Comparing methods with experiment: lattice constant a

3R beta-CuCNS (R3m): lab: 3.857 Å (3-layer polytype, powder X-ray diffraction); 3.856 Å (β, 3R, single crystal, X-ray diffraction) | calculated: DFT-PBEsol 3.761 Å; DFT-r2SCAN 3.786 Å
FeSi2 (Fm-3m): lab: 5.43 Å (γ, cubic CaF2 type, metastable phase) | calculated: DFT-r2SCAN 5.343 Å; DFT-PBE 5.387 Å
ThB2C (R-3m): lab: 6.7 Å | calculated: DFT-r2SCAN 6.7 Å
Th (Im-3m): lab: 4.11 Å (β, cI2, above 1400 °C); 4.12 Å (β, bcc, phase stable above 1360 C) | calculated: DFT-r2SCAN 4.013 Å
Th3P4-type Th3Sb4: lab: 9.366 Å; 9.37 Å (Th3P4 type) | calculated: DFT-r2SCAN 9.463 Å
antiperovskite Fe3GaN: lab: 3.797 Å (powder, X-ray diffraction) | calculated: DFT-PBE 3.793 Å
A15 V3Ge: lab: 4.769 Å (beta-W type (A15), X-ray diffraction); 4.76 Å (diffraction) | calculated: PBE0 4.736 Å; DFT-PBE 4.764 Å; DFT-HSE06 4.748 Å; DFT (LDA) 4.665 Å; DFT-r2SCAN 4.736 Å
BaSn2 (P-3m1): lab: 4.655 Å (EuGe2-type hexagonal (hP3), powder X-ray diffraction) | calculated: DFT-r2SCAN 4.706 Å; DFT-PBEsol 4.681 Å